First-principles data

formula  symmetry  case  experimental value  functional  calculated bandgap [eV]
wurtzite CdS  No. 186  (0001)-plane biaxial strain: +1.5%  unstrained CdS (P63mc): band gap = 2.5 eV  PBE+D3(BJ)  1.01
orthorhombic MgSiN2  Pna21  -1% biaxial strain in the (010) plane  unstrained MgSiN2 (wurtzite-type superstructure, orthorhombic, Pna21): band gap = 5.6 eV (powder, X-ray absorption and emission spectroscopy)  HSE06+D4  5.60
ZnTe  -  -  band gap = 2.26 eV  HSE06@PBE  1.90
CsSnBr2I  Amm2  +2% uniaxial strain along [001]  unstrained CsSnBr2I (phase not stated): optical gap = 1.65 eV (Tauc plot)  HSE06@PBE  0.42